Simulation summary

DFT-HSE06 run on hexagonal diamond Si (space group P63/mmc), W substituting for Si, 1 in 36 finished: calculated widest band gap in the vicinity of the Fermi level = 0.989 eV, calculated E_gap (HOMO-LUMO) = 0.989 eV, net spin magnetisation per cell = 2 Bohr magnetons, highest spin moment of any atom = 1.387 Bohr magnetons [measured: undoped Si (4-layer polytype, P63/mmc): band gap 1.2 eV (optical transmission)]
DFT-HSE06 run on (100) hafnium germanate surface (space group P4/nbm), film thickness 5.1 Å finished: E_vac − E_CBM = 3.23 eV
DFT-r2SCAN run on NiAs-type SnCu (space group P63/mmc), Mo substituting for Sn, 1 in 16 finished: N(E) within ~0.4 eV of EF = 0.356 states/eV per atom, spin polarization ratio near the Fermi energy = 0.75 %, net spin magnetisation per cell = 2.987 Bohr magnetons, highest spin moment of any atom = 2.451 Bohr magnetons
DFT-HSE06 run on Al7P6As (space group Imm2), Si substituting for Al (SiAl) (site 1 of 4), 1 out of 14 finished: calculated widest band gap in the vicinity of the Fermi level = 1.926 eV, calculated E_gap (HOMO-LUMO) = 0.000 eV